| compound | symmetry | case | functional | remark | result | experiment |
|---|---|---|---|---|---|---|
| MgCu2Si2 | I4/mmm | (103) surface | DFT (PBEsol) | - | surface energy per unit area 1.21 J/m^2 | - |
| Er<sub>2</sub>Pt<sub>9</sub>Ga<sub>3</sub> | Cmcm, no. 63 | (101) surface plane | DFT (r2SCAN) | - | surface energy per unit area 1.61 J/m^2 | - |
| Ba<sub>2</sub>SnS<sub>4</sub> | P2<sub>1</sub>/c, no. 14 | - | r²SCAN+rVV10 | - | average volume per atom 28.7 Å³/atom | Ba2SnS4 (Pna21): volume 29.54 Å³/atom (diffraction) |
| VSbO<sub>5</sub> | P4<sub>1</sub>2<sub>1</sub>2, no. 92 | - | DFT (r2SCAN) | - | calculated VBM–CBM gap 2.47 eV | - |
| Mn<sub>2</sub>Co<sub>5</sub>Ir<sub>13</sub> | P3m1, no. 156 | - | DFT (r2SCAN) | - | mass per unit volume 17.93 g cm⁻³; formation energy ΔE<sub>cp</sub> relative to the most competing phases 81 meV atom⁻¹; cohesive energy per atom 6.17 eV/atom; density of states at the Fermi level 0.97 per eV per atom | - |
| Hg<sub>5</sub>Cd<sub>11</sub>P<sub>32</sub> | P1, no. 1 | - | r²SCANh | - | magnetization M 0.00 μB/atom | - |
| Ba<sub>4</sub>SrH<sub>4</sub>(CN<sub>2</sub>)<sub>3</sub> | P4/mbm, no. 127 | gap: HSE06, wavelength: 589, thickness: 500 | an independent-particle absorption spectrum (r²SCAN, shifted to HSE06's gap) | - | calculated absorption onset relative to the band gap 0.64 eV; 589 nm refractive index 1.96; birefringence at 589 nm 0.168 | - |
| PaPt<sub>2</sub>Ga | Pnma, no. 62 | treated as non-magnetic | DFT (r2SCAN) | - | mass per unit volume 15.42 g cm⁻³; cohesive energy per atom 6.09 eV/atom; density of states at the Fermi level 0.635 per eV per atom | - |
| Ba<sub>16</sub>Y<sub>7</sub>AuMo<sub>8</sub>O<sub>48</sub> | C2/m, no. 12 | - | r²SCAN+U | the magnetic order is undecided | magnetization M 0.07 μB/atom | - |
| RbLaZn<sub>2</sub>Sb<sub>2</sub>O | P4/nmm, no. 129 | (001) surface plane | r²SCAN+rVV10 | - | surface energy per unit area 0.16 J/m^2 | - |
| NaLiZn<sub>4</sub>Ta<sub>4</sub>F<sub>30</sub> | P2/c, no. 13 | - | DFT (r2SCAN) | - | mass per unit volume 4.70 g cm⁻³; formation energy ΔE<sub>cp</sub> relative to the most competing phases 34 meV atom⁻¹; cohesive energy per atom 4.86 eV/atom | - |
| PbHg<sub>2</sub>Sc<sub>3</sub>Hf<sub>3</sub>N<sub>5</sub> | P3m1, no. 156 | treated as non-magnetic | DFT (r2SCAN) | - | average volume per atom 15.2 Å³/atom | - |
| monoclinic ErNi2B2(0 2 1) slab | C2/c, #15 | NSP calculation | DFT (r2SCAN) | - | surface energy per unit area 1.99 J/m^2 | - |
| Cs2LiCuMg2Te4 | C222 | - | r²SCAN+rVV10 | - | modulus of rigidity (G) 15 GPa; Young's modulus 37 GPa | - |
| Pd<sub>6</sub>Ga<sub>2</sub>B | Fm-3m, no. 225 | - | DFT (PBEsol) | - | magnetization M 0.00 μB/atom | - |
| ZrTi<sub>5</sub>N<sub>4</sub> | C2/m, no. 12 | (100) surface plane | DFT (r2SCAN) | on the Ti2N side of (100), next to Ti | r2SCAN final-state (FS) energy of H<sub>2</sub>O split into neighbouring adsorbates -2.85 eV | - |
| Cu<sub>4</sub>O<sub>4</sub>N | P-1, no. 2 | (001) surface plane | r²SCAN+U+rVV10 | - | surface energy per unit area 0.12 J/m^2 | - |
| HfZrAl19B42 | Pm | - | DFT (r2SCAN) | - | modulus of rigidity (G) 117 GPa; Young's modulus 292 GPa | - |
| Mg<sub>9</sub>Ni<sub>6</sub>Ga<sub>4</sub>O<sub>21</sub> | P-1, no. 2 | - | r²SCAN+U | - | average volume per atom 9.6 Å³/atom | - |
| KAgZrSeS<sub>2</sub> | P2<sub>1</sub>/m, no. 11 | - | DFT (r2SCAN) | - | enthalpy of formation -1.36 eV/atom | - |
| CuPd(HCO<sub>3</sub>)(NO<sub>3</sub>)<sub>3</sub> | P2<sub>1</sub>, no. 4 | (111) surface plane | r²SCAN+U+rVV10 | perhaps lowered by a distortion | surface energy per unit area 0.30 J/m^2 | - |
| ZnTeO<sub>4</sub> | P4/m, no. 83 | - | DFT (r2SCAN) | - | mass per unit volume 5.08 g cm⁻³; cohesive energy per atom 3.69 eV/atom | - |
| TmSbO4 | P-1 | - | DFT (r2SCAN) | - | enthalpy of formation -2.66 eV/atom | - |
| Ba<sub>9</sub>Hg<sub>2</sub>Te<sub>9</sub> | I4/mmm, no. 139 | - | a fit to the RPA's screening (on r²SCAN's bands) | - | reciprocal screening length 1.13 Å⁻¹ | - |